Computed values

crystal & space group & system & theory & remark & calculated smallest direct gap [eV] & observed \\
\hline
GaAl4P5 & R3m & (11-20) surface, 5.8 Å film & SCAN & - & 0.709 & - \\
alpha-quartz germanium oxide(0001) surface & P3₁21, No. 152 & 7.6 Å thick & PBEsol & - & 2.829 & bulk GeO2 (hexagonal, quartz type, P3121): band gap 6.6 eV \\
Pb5S4Te & I4/m & (110) surface, 13.4 Å film & PBEsol & - & 0.859 & - \\
MoSeTe & R3m & sheet, 1 layer & PBEsol & - & 1.377 & - \\
InGaAl2Sb4 & R3m & - & PBEsol & doubtful: the gap is so narrow that the bands may be crossed or inverted & 0.064 & - \\
Pb3S2Se & I4/mmm & (110) surface, 9.0 Å film & PBE0@PBE & - & 1.976 & - \\
wurtzite mercuric selenide(11-20) surface & P6₃mc, No. 186 & 8.9 Å thick & r²SCAN & - & 1.081 & bulk HgSe (F-43m): band gap 0.0 eV (zero-gap material) \\
GeSb₂Se₂Te₂ & R3m, No. 160 & - & LDA & - & 0.528 & - \\
Al₄As₅Ga(100) surface & Imm2, No. 44 & 4.0 Å thick & HSE06@PBE & - & 2.523 & - \\
S₇SeSn₃Ti & Cm, No. 8 & 2D sheet, 2 layers thick & r2SCAN+rVV10 & - & 0.773 & - \\
AuAgI2 & R3m & (11-20) surface, 4.6 Å film & revPBE & - & 1.828 & - \\
Ga3AlAs3Sb & Cm & (010) surface, 10.2 Å film & HSE06@PBE & - & 1.510 & - \\
Mo₃O₁₂W & Cm, No. 8 & - & HSE06@PBE & - & 4.079 & - \\
C₄Si₃Ti & P3m1, No. 156 & - & LDA & - & 1.285 & - \\
S₃SeTeZn₅(010) surface & Imm2, No. 44 & 7.9 Å thick & PBEsol & - & 1.493 & - \\
ZnTa₂O₆ (zinc tantalate) & C2, No. 5 & (001) facet, 5.8 Å thick & HSE06@PBE & - & 5.737 & bulk ZnTa2O6 (Pbcn): band gap 4.36 eV \\
AlGaN₂ & - & (11-20) thin film, around 8 angstroms thick, outermost gallium swapped out for indium & RPBE & - & 1.486 & - \\
CsI & Fm-3m & (001) surface, 15.3 Å film & HSE06 & - & 4.916 & bulk CsI (Pm-3m): band gap 6.2 eV \\
Ga₂InP₃ & Cmc2₁, No. 36 & - & HSE06@PBE & - & 1.884 & - \\
AsLiSe₂ & C2/m, No. 12 & - & HSE06+D3(BJ) & doubtful: the k-points may have missed a band edge, or a crossing of bands & 0.328 & AsLiSe2 (Cc): band gap 1.11 eV (powder) \\
GeO₄Si & Cmmm, No. 65 & - & MS2 & - & 3.627 & - \\
Sb₂Se₃ (antimony(III) selenide) & Pnma, No. 62 & 2D sheet, 1-layer & HSE06+D3(BJ) & - & 1.386 & bulk Sb2Se3 (orthorhombic, Pnma): smallest direct gap 1.17 eV (298 K) \\
alpha-lithium gallium oxide(11-20) surface & R-3m, No. 166 & 4.3 Å thick & PBE & - & 2.189 & bulk LiGaO2 (Pna21): band gap 5.6 eV (powder, optical band gap) \\
AlB₂P₃(11-20) surface & P3m1, No. 156 & 8.5 Å thick & r²SCAN & - & 1.043 & - \\
WTiO4 & Imm2 & (100) surface, 8.0 Å film & PBE & - & 0.397 & - \\
Al₂AsInP₂(100) surface & Imm2, No. 44 & 8.0 Å thick & HSE06 & - & 2.305 & - \\
AlInN₂(010) surface & Pmc2₁, No. 26 & 17.4 Å thick & LDA & - & 1.065 & Al0.5In0.5N (alloy, wurtzite, P63mc): optical gap 2.56 eV (film, sputtered on sapphire, degenerate n-type 10^20-10^21 cm-3, Burstein-Moss shifted) \\
SrCa2F6 & P-3m1 & (10-10) surface, 6.8 Å film & r²SCAN & - & 6.810 & - \\
α-lithium metaaluminate(11-20) surface & - & 7.1 Å thick & PBEsol & - & 3.256 & - \\
ilmenite-type NaNbO3 & R-3 & (10-11) surface, 17.9 Å film & HSE03 & - & 5.202 & bulk NaNbO3 (Pbcm): smallest direct gap 4.45 eV (295 K, spectroscopic ellipsometry) \\
InBr₃ (indium tribromide) & C2/m, No. 12 & 2D sheet, 1-layer & HSE06@PBE & - & 4.058 & - \\
Al₂NP(11-20) surface & P3m1, No. 156 & 3.5 Å thick & LDA & - & 2.703 & - \\